Calculated properties

When Pd₅Co₄ (space group I4/mmm, tetragonal) is calculated with MACE-MPA-0 (machine-learned potential) (remark: without LO-TO splitting), the highest zone-center phonon frequency is 204 cm⁻¹.
We ran r²SCAN+SOC on Al₃InN₂As₂ (space group P3m1, trigonal) and found that its formation energy is -0.50 eV per atom.
We ran PBE0-1/3 on V₂MgO₆ (space group C2/m, monoclinic) (under uniaxial strain of -3.6% in the [100] direction, other dimensions fixed) (remark: doubtful: a label or description may not fit the structure that was computed) and found that its computed smallest direct gap is 5.910 eV.
When L10 PtNi is calculated with LDA, the density of states within about 0.2 eV of the Fermi level is 1.865 states/eV per atom, the mean Fermi velocity is 3.027 10⁵ m/s and the largest spin moment on one atom is 0.000 μB. Experiment gives Ni0.5Pt0.5 (alloy, Fm-3m) an ordered moment of 0.28 μB (for Ni, magnetic diffuse neutron scattering).
When BaRuSb (space group P4/nmm) is calculated with PBEsol, the density of states within about 0.2 eV of the Fermi level is 0.787 states/eV per atom, the shear modulus (Hill average) is 24.97 GPa, the Young's modulus (Hill average) is 61.63 GPa, the elastic constant C11 is 118.3 GPa, the elastic constant C12 is 43.20 GPa and the elastic constant C13 is 19.41 GPa.
We ran WC on GaZrSe (space group P4/nmm, tetragonal) and found that its computed band gap is 0.00 eV.
We ran rMS-RPBEl on CdAg₂Se₄ (space group I4₁/a, tetragonal) and found that its density of states within about 0.4 eV of the Fermi level is 0.318 states/eV per atom.
When In₂O₃ (space group Pbcn, orthorhombic) ((001) in-plane biaxial strain of +4.5%) is calculated with r2SCAN, the volume is 13.0 Å³ per atom. In experiments on unstrained In2O3 (R-3c), the volume is 12.61 Å³/atom (diffraction).
We ran LDA on Zr₂ScN (space group Cmmm, orthorhombic) and found that its density of states within about 0.2 eV of the Fermi level is 0.688 states/eV per atom and its mean Fermi velocity is 3.908 10⁵ m/s.
We ran evGW0@r²SCAN on PCl₃ (space group P1̄, triclinic) and found that its computed smallest direct gap is 6.545 eV.
When LiZn2GaS4 (space group I-42m) is calculated with r2SCAN, the hole mass (harmonic mean over directions) is 0.602 m_e.
We ran r2SCAN on ZnCdMgS₃ (space group Cm, monoclinic) and found that its computed band gap is 2.56 eV.